## Cu2GeSe3 in Cc, +2.4% shear strain between [100] and [010]
DFT-r2SCAN results
strain energy Es: 1.337 meV atom⁻¹
shear stress τ: 0.820 GPa

## In4Al2NSb5 in Pm
DFT-r2SCAN results
density: 5.357 g/cc
mean nearest-neighbor separation: 2.541 Å
lattice constant a: 7.569 Å
unit-cell edge length b: 4.355 Å
c lattice constant: 10.68 Å
angle β between the conventional lattice vectors a and c: 90.33 deg

## trigonal Ba₂InLi₆ in P3̄m1
DFT-HSE06 results
electronic DOS in a window of about ±0.2 eV centered on the Fermi energy: 0.415 states/eV per atom
single-crystal elastic constant C11: 25.40 GPa
single-crystal elastic constant C12: 8.69 GPa
single-crystal elastic constant C13: 10.93 GPa
single-crystal elastic constant C33: 21.66 GPa
single-crystal elastic constant C44: -2.66 GPa

## trigonal HfMo₂Se₈ in P3̄m1
HSE06+D3(BJ) results
calculated Eg: 0.62 eV

## tetragonal Cu₃NiZr₁₂ in I4/mmm
MACE-MPA-0 (machine-learned potential) results
lowest zone-center optical phonon frequency (negative if imaginary): -29.75 cm⁻¹

## rhombohedral Cs₂HgRb₂Sb₂ in R3̄m, -1% biaxial strain in the (0001) plane
PBEsol+D3 results
electron effective mass: 0.27 m_e

## BiS₃Sb, atomically thin sheet
r2SCAN+rVV10 results
electron affinity (EA): 5.08 eV

## rock-salt NSc, +1% biaxial strain in the (001) plane, other dimensions held
DFT-r2SCAN results
mean nearest-neighbor separation: 2.255 Å
shortest N nearest-neighbour distance: 2.255 Å
largest N–ligand distance in the first coordination shell: 2.278 Å

## Fe7Mn3 in P3m1
MACE-MPA-0 (machine-learned potential) results
B0: 221 GPa

## Mg4Pt3In in P4/mmm
DFT-r2SCAN results
electronic DOS in a window of about ±0.2 eV centered on the Fermi energy: 0.282 states/eV per atom

## Ga2AlB2N5 in Imm2
DFT-PBEsol results
median optical excitation energy: 8.871 eV

## orthorhombic B₂Mn₂Sn in Cmmm
RPA@PBEsol results
remark: doubtful: it includes the strain energy of another functional's geometry
E_form: -0.04 eV atom⁻¹

## orthorhombic AgAl₃CuNi₃ in Pmm2
DFT-r2SCAN results
V/N: 12.8 Å³ per atom

## CaBPO5 in P3121
SevenNet-l3i5 (machine-learned potential) results
V/N: 11.0 Å³ per atom
observed: volume 10.65 Å³/atom (diffraction)

## Ta5Nb3Mn4In4 in I4mm, at 7.5 GPa
vdW-DF2 results
reflectivity at 589 nm: 60.59 %
refractive index n (λ = 589 nm): 4.271
imaginary part of the refractive index at 589 nm: 3.946
refractive index n (λ = 193 nm): 0.966
imaginary part of the refractive index at 193 nm: 2.789

## YMg2La in Fm-3m
DFT-PBEsol results
density: 4.072 g/cc
mean nearest-neighbor separation: 3.320 Å
lattice constant a: 7.668 Å
average of the 8 shortest interatomic distances from the Y site: 3.320 Å

## MoWIr4Al2 in P4/mmm
PET-OMat-S (machine-learned potential) results
V/N: 14.4 Å³ per atom

## orthorhombic GaTe₂Tl in Ama2
DFT-HSE06 results
density: 5.074 g/cc
mean nearest-neighbor separation: 2.811 Å
lattice constant a: 6.752 Å
unit-cell edge length b: 14.29 Å
c lattice constant: 7.182 Å
average of the 12 shortest interatomic distances from the Tl site: 4.140 Å

## orthorhombic ordered Rb₀.₂₅K₀.₇₅I in Cmmm
vdW-DF3-opt1 results
E_form: -1.79 eV atom⁻¹

## trigonal CsO₆SW in P312
DFT-r2SCAN results
density: 5.145 g/cc
mean nearest-neighbor separation: 1.892 Å
lattice constant a: 4.979 Å
c lattice constant: 6.688 Å
average of the 6 shortest interatomic distances from the W site: 1.953 Å

## antifluorite Mg2Ge in Fm-3m, +1% biaxial strain in the (111) plane
SCAN results
V/N: 21.8 Å³ per atom

## delafossite AgInO₂ in R3̄m
SevenNet-l3i5 (machine-learned potential) results
E_form: -1.06 eV atom⁻¹

## monoclinic C₂N₂SSc₈Se₃ in C2/m
DFT-r2SCAN results
electronic DOS in a window of about ±0.4 eV centered on the Fermi energy: 0.276 states/eV per atom

## Mg3Cd2HgTe6 in Cm, +3% uniaxial strain along [100]
DFT-HSE06 results
lattice constant a: 17.54 Å
unit-cell edge length b: 4.577 Å
c lattice constant: 10.82 Å
density: 5.018 g/cc
mean nearest-neighbor separation: 2.814 Å
shortest Te nearest-neighbour distance: 2.794 Å

## Ba2Zn2PSbO in Cm
SevenNet-0+D3(BJ) (machine-learned potential) results
remark: doubtful: it relaxed to a cell whose proportions differ from the given one's by over 8%
E_form: -1.14 eV atom⁻¹

## monoclinic CdInLiSe₃ in Cm, +3% biaxial strain in the (010) plane
MACE-MPA-0 (machine-learned potential) results
V/N: 29.1 Å³ per atom

## triclinic Co₃Ge₃NiSiTi₂ in P1, -1% uniaxial strain along [100]
DFT-r2SCAN results
V/N: 13.4 Å³ per atom

## trigonal N₂Sr₃ in P3̄m1
DFT-r2SCAN results
electronic DOS in a window of about ±0.2 eV centered on the Fermi energy: 0.852 states/eV per atom

## Rb3CrTe4 in I-43m
PBEsol+SOC results
electronic DOS in a window of about ±0.2 eV centered on the Fermi energy: 0.584 states/eV per atom
highest spin moment of any atom: 1.651 μ_B
highest atom-resolved orbital moment mL in absolute value: 0.011 μ_B

## Sc4Sb2PSe in P4/mmm
PET-OMat-S (machine-learned potential) results
Hill-averaged shear modulus GH: 42.60 GPa
E_VRH: 107.4 GPa
single-crystal elastic constant C11: 174.4 GPa
single-crystal elastic constant C12: 23.94 GPa
single-crystal elastic constant C13: 24.40 GPa
single-crystal elastic constant C33: 177.1 GPa

## hexagonal As₂Ca₃ in P6₃/mmc
mBJ results
strong optical absorption onset E_onset at 10 μm⁻¹: 2.807 eV
reflectivity at 589 nm: 22.16 %
refractive index n (λ = 589 nm): 2.779
imaginary part of the refractive index at 589 nm: 0.005
refractive index n (λ = 193 nm): 1.191
imaginary part of the refractive index at 193 nm: 1.664

## trigonal As₂B₇P₆Sb in P3m1
HSEsol results
electronic DOS in a window of about ±0.4 eV centered on the Fermi energy: 0.050 states/eV per atom